Computed values

We ran HSEsol on cubic TiOsCoGa (space group F-43m, #216) (remark: doubtful) and found that its computed bandgap energy is 0.63 eV.
When monoclinic PdCu2 (space group C2/m, #12) (at 4 GPa) is calculated with DFT-PBEsol, the computed bandgap energy is 0.00 eV.
When tetragonal Ga4Pb (space group I4/m, #87) (on the lattice of Al4Pb) is calculated with PBEsol+D3(BJ), the computed bandgap energy is 0.00 eV.
When orthorhombic VCrPt4 (space group Pmmm, #47) (-1.5% uniaxial strain along [010]) is calculated with DFT-r2SCAN (remark: doubtful), the computed bandgap energy is 0.00 eV.
We ran DFT-r2SCAN on tetragonal ScIn2AlN4 (space group I-4, #82) and found that its computed bandgap energy is 2.07 eV.
When tetragonal sodium tetrachloroindate (space group I-4, #82) is calculated with GW (G0W0 from HSE06), the computed bandgap energy is 7.27 eV.
We ran DFT-HSE06 on triclinic BaCu2TiS3Se (space group P1, #1) and found that its computed bandgap energy is 1.92 eV.
When orthorhombic ZnPb4SSe4 (space group Imm2, #44) is calculated with DFT-HSE06, the computed bandgap energy is 0.66 eV.
When monoclinic Sn2GeSi5 (space group Pm, #6) is calculated with HISS, the computed bandgap energy is 0.66 eV.
We ran HSE06+D3(BJ) on triclinic PdPtSn2S8 (space group P-1, #2) and found that its computed bandgap energy is 1.06 eV.
When monoclinic lead zirconate (space group P2_1/m, #11) (at 12 GPa) is calculated with DD-RSH-CAM, the computed bandgap energy is 4.21 eV.
We ran DFT-PBEsol on rhombohedral lanthanum aluminate (space group R-3c, #167) (+1.2% uniaxial strain along [1-100]) and found that its computed bandgap energy is 3.62 eV. Experimentally, unstrained LaAlO3 (rhombohedral perovskite, R-3c) has a band gap of 5.5 eV (single crystal, 300 K, VUV optical absorption).